DFT results

compound	symmetry	system	functional	remark	result	expt.
LiAlS2	P-3m1	-	SCAN+rVV10	-	harmonic average of the effective mass of holes over crystal directions 0.695 m_e	-
L12 Pt3In	Pm-3m	+2.4% uniaxial strain along [001]	DFT (LDA)	-	mean atomic volume 16 A^3/atom	unstrained Pt3In (Pm-3m): volume 15.86 Å³/atom (diffraction)
Cu5Pb	R32	-	DFT-PBEsol	-	density of states N(E) averaged over approximately E_F ± 0.2 eV 0.281 states/eV per atom	-
MgNiO2	I4_1/amd	-	DFT-HSE06	not the ground state	theoretical bandgap 3.5 eV	-
Ba4TeS3	Pm-3m	-	DFT-r2SCAN	-	frequency of the highest optical mode at Γ in the computed cell 152.4 cm-1; energy of mixing ΔE_mix (reference states: BaTe and BaS, both in space group Fm-3m) 76.68 meV per atom	-
ScPd5Si	P4/mmm	-	PET-MAD-S 1.6 (machine-learned potential)	without LO-TO splitting	top zone-centre optical mode 334 cm-1	-
vacancy-ordered double perovskite Rb2SnCl6	-	-	DSH	-	theoretical bandgap 5.8 eV	optical gap 4.42 eV (powder, diffuse reflectance)
MgHgTe2	P-4m2	-	vdW-DF-cx	without LO-TO splitting	top zone-centre optical mode 247 cm-1	-
Fe3Al	Fm-3m	-	DFT-r2SCAN	without LO-TO splitting	top zone-centre optical mode 354 cm-1	-
CdHg2ZnSTe3	Amm2	-	DFT-HSE06	-	conduction-band effective mass 0.06 m_e	-
AgAl7	P2/m	-	HSEsol+SOC	-	density of states N(E) averaged over approximately E_F ± 0.2 eV 0.299 states/eV per atom	-
Ta2Ni2Ga	Cmmm	-	vdW-DF3-opt2	-	density of states N(E) averaged over approximately E_F ± 0.2 eV 0.639 states/eV per atom	-